Computed values

We ran MACE-MPA-0 (machine-learned potential) on TlSbSn2O6 [Amm2] and found that its volume is 14.5 Å³/atom. When trigonal Bi2TeSe [P3m1] (+1% uniaxial strain along [11-20]) is calculated with PBE+D3(BJ), the lattice constant a is 4.323 Å, the lattice constant c is 23.03 Å, the density is 8.297 g/cm³, the mean distance to the nearest neighbour is 3.014 Å, the shortest distance from Bi to its first shell of neighbours is 2.894 Å and the longest distance from Bi to its first shell of neighbours is 3.367 Å. When Hg4S2SeTe [P3m1] is calculated with DFT-PBE, the density is 7.336 g/cm³, the mean distance to the nearest neighbour is 2.659 Å, the lattice constant a is 4.406 Å and the mean distance from the Hg site to its 4 nearest neighbours is 2.705 Å. We ran SevenNet-l3i5 (machine-learned potential) on orthorhombic strontium mercury silicide SrHg2Si2 [Imm2] (-2.4% biaxial strain in the (001) plane) and found that its volume is 22.8 Å³/atom. We ran DFT-PBE on CdHgBe3Se5 [Imm2] (-1.2% uniaxial strain along [100]) and found that its electron effective mass is 0.14 m_e. When tetragonal Zr-Al compound ZrAl [P4/mmm] is calculated with SevenNet-l3i5 (machine-learned potential), the volume is 19.4 Å³/atom. We ran DFT-r2SCAN on SnTiFe2H2 [Amm2] (remark: doubtful) and found that its density of states within about 0.2 eV of the Fermi level is 0.392 states/eV per atom, its spin polarisation near the Fermi level is -60.05 % and its largest spin moment on one atom is 2.067 μB. We ran DFT-r2SCAN on monoclinic magnesium cadmium zinc sulfide Mg2CdZnS4 [Cm] (remark: doubtful: it includes the strain energy of another functional's geometry) and found that its formation energy is -1.26 eV/atom. When orthorhombic Mn-Fe-Ir-Ni compound MnFe2Ir4Ni5 [Pmmm] is calculated with DFT-PBEsol, the density of states within about 0.4 eV of the Fermi level is 1.128 states/eV per atom, the spin polarisation near the Fermi level is 6.12 % and the largest spin moment on one atom is 2.746 μB. When B2NP [Cm] (+2.4% uniaxial strain along [001], other dimensions held) is calculated with PBE+D3, the theoretical band gap is 0.00 eV. We ran SCAN on NbTi3Ge4 [Pmmm] and found that its density of states within about 0.2 eV of the Fermi level is 0.498 states/eV per atom. We ran PBE+D3(BJ) on AgSiF6 [P-1] (remark: doubtful: it includes the strain energy of another functional's geometry) and found that its formation energy is -2.32 eV/atom. When monoclinic In2GeSiO7 [Cm] (-1.5% uniaxial strain along [100]) is calculated with DFT-PBEsol, the lattice constant a is 6.501 Å, the lattice constant b is 8.817 Å, the lattice constant c is 4.865 Å, the density is 5.379 g/cm³, the mean distance to the nearest neighbour is 1.764 Å and the shortest distance from O to its first shell of neighbours is 1.608 Å. We ran SevenNet-0 (machine-learned potential) on Ni2GeSi [P21/m] and found that its lowest optical phonon at the zone centre (negative if imaginary) is 59.62 cm⁻¹. When TaPBr [P-6m2] is calculated with PBE+D3(BJ), the lattice constant a is 3.251 Å, the lattice constant c is 12.59 Å, the density is 8.411 g/cm³ and the mean distance to the nearest neighbour is 2.585 Å. When ScCu3In2O6 [C2/m] (-0.75% uniaxial strain along [100]) is calculated with MACE-MPA-0 (machine-learned potential), the energy relative to the unstrained cell is 0.409 meV/atom and the uniaxial stress, positive in tension is -1.241 GPa. We ran HSEsol on Ruddlesden-Popper distrontium titanate [I4/mmm] and found that its theoretical band gap is 3.45 eV. In experiments on it, the band gap is 3.33 eV (Ruddlesden-Popper n=1 layered perovskite, tetragonal, powder, UV-Vis diffuse reflectance). When hexagonal TaVCN [P-6] is calculated with DFT-PBEsol, the density of states within about 0.4 eV of the Fermi level is 0.417 states/eV per atom. We ran PET-OMAD-S (machine-learned potential) on monoclinic niobium rhenium silicide NbReSi4 [C2/m] and found that its shear modulus (Hill average) is 143.6 GPa, its Young's modulus (Hill average) is 345.9 GPa, its Poisson's ratio (Hill average) is 0.204, its longitudinal speed of sound in a polycrystal is 6.950 km/s, its transverse speed of sound in a polycrystal is 4.239 km/s and its elastic Debye temperature is 584.6 K. We ran DFT-PBE on monoclinic ZrGeSi2O8 [P2/m] (+2% biaxial strain in the (100) plane, other dimensions held) and found that its hole mass (harmonic mean over directions) is 1.726 m_e, its energy relative to the unstrained cell is 13.05 meV/atom and its mean in-plane stress, positive in tension is 10.51 GPa. When orthorhombic CdB4Ga [Pmmm] is calculated with DFT-r2SCAN, the volume is 10.4 Å³/atom. We ran rev-vdW-DF2 on tetragonal GeZnO2 [P4/nmm] and found that its density of states within about 0.2 eV of the Fermi level is 0.147 states/eV per atom. When monoclinic iridium platinum nickel silicide IrPtNi6Si8 [Pm] is calculated with optB88-vdW, the density of states within about 0.4 eV of the Fermi level is 0.276 states/eV per atom. We ran MACE-MPA-0 (machine-learned potential) on cubic CuRu2P2I2 [F-43m] and found that its lowest optical phonon at the zone centre (negative if imaginary) is 46.22 cm⁻¹.